Calculated properties

formula  symmetry  system  measured  method  remark  calculated band gap [eV]
GeSSe  -  two-dimensional (2D) nanosheet  -  HSEsol  -  0.7
CoCuIr4O8 (cobalt copper iridium oxide)  F-43m, No. 216  -  -  DFT (r2SCAN)  -  0.0
beta-GaS  P63/mmc  +4.5% biaxial strain in the (0001) plane, other dimensions held  unstrained GaS (beta, hexagonal layered, P63/mmc): band gap = 2.62 eV (single crystal, 10 K, optical transmission)  HSE06@PBE  -  1.6
orthorhombic MgSiN2  Pna2_1, No. 33  [100] axis strained uniaxially by -1%  unstrained MgSiN2 (wurtzite-type superstructure, orthorhombic, Pna21): band gap = 5.6 eV (powder, X-ray absorption and emission spectroscopy)  HSE06@PBE  -  5.4
Si2CGe  Pmm2, No. 25  shear strain of +2.25% between the [100] and [001] directions  -  GFN1-xTB (tight binding)  -  0.0
Al6P5As  P3m1, No. 156  at 3 GPa  -  DFT-PBE  -  1.2
Pb3HfSn2O9 (lead hafnium tin oxide)  Cmmm, No. 65  -  -  HSE06@PBE  -  3.8
CaMn2As2 (calcium manganese arsenide)  P-3m1, No. 164  -  -  rSCAN  -  0.2
YInAlN3 (yttrium indium aluminum nitride)  Imm2, No. 44  at 4 GPa  -  HSE06@PBE  -  2.6
zincblende AlN  -  -  band gap = 5.4 eV (zincblende, 298 K)  PBE0  -  5.3
Si  I-43m  -  Si (Fd-3m): band gap = 1.12 eV (298 K, undoped)  HSE06@PBE  -  1.9
InGa4P4Sb  R3m, No. 160  uniaxial ε_[0001] = +1%, ε⊥ = 0  -  DFT (LDA)  -  0.0
Sr2PbMgNb2O9  P-3m1, No. 164  at 10 GPa  -  HSE06@PBE  -  4.7
Cd3SeTe2  P-3m1, No. 164  -  -  DFT (LDA)  -  0.0
TiO2 (titanium oxide)  P2_1/c, No. 14  in the unit cell of HfO2  unstrained TiO2 (phase not stated): band gap = 3.22 eV  PBE0  -  4.8
FeCoPtNi  Pmmm  -2% biaxial strain in the (001) plane  -  DFT-PBEsol  -  0.0
cubic LaAlO3  Pm-3m  +2% biaxial strain in the (001) plane  unstrained LaAlO3 (amorphous): band gap = 5.6 eV  HSE06@PBE  -  4.7
Nb3MoS8  Cm  -  -  DFT (LDA)  -  0.0
SnPb3CGe3  Cm, No. 8  -  -  SCAN  -  0.0
Cd3HgTe4 (cadmium mercury telluride)  Pm, No. 6  [010] axis strained uniaxially by +3%  Cd0.75Hg0.25Te (alloy, F-43m): optical gap = 1.03 eV (film, electrodeposited, annealed at 300 C, optical absorption)  PBE+D3  doubtful: the gap is so narrow that the bands may be crossed or inverted  0.1
SiGe5N8  Pm, No. 6  -  -  HSEsol  -  4.1
HfZrSe4 (hafnium zirconium selenide)  I-4m2, No. 119  -  -  DFT (LDA)  -  0.0
ScGe2SbTe5  P3m1, No. 156  biaxial ε∥ = +3%, (0001) plane  -  HSEsol  -  0.6
K2AgGaF6 (potassium silver gallium fluoride)  Fm-3m, No. 225  in the unit cell of K2AgInF6  -  SCAN  -  2.8
In3GaSe3S  P3m1, No. 156  -  -  GW (G0W0@PBEsol)  -  1.1
W3Mo5N8  P-3m1  -3% biaxial strain in the (0001) plane, other dimensions held  -  DFT-PBE  -  0.0
Rb2TaNbO6 (rubidium tantalum niobium oxide)  Fm-3m, No. 225  in the unit cell of K2TaNbO6  -  WC  -  1.8
Bi2S3 (bismuth sulfide)  -  two-dimensional (2D) nanosheet  -  DFT (r2SCAN)  -  1.4
AgBi2 intermetallic  P2_1/c, No. 14  in the unit cell of AgSb2  unstrained AgBi2 (phase not stated): band gap = 0 eV (a metal, no gap)  DFT-PBEsol  -  0.0
CrNbS4 (chromium niobium sulfide)  -  two-dimensional (2D) nanosheet  -  WC  -  0.0
InGa2ScN4 (indium gallium scandium nitride)  P-42m, No. 111  -  -  hybrid DFT (HSE06)  -  3.0
Sc2InGaS6 (scandium indium gallium sulfide)  Cm, No. 8  biaxial ε∥ = -1%, (001) plane  -  DFT-PBEsol  -  1.3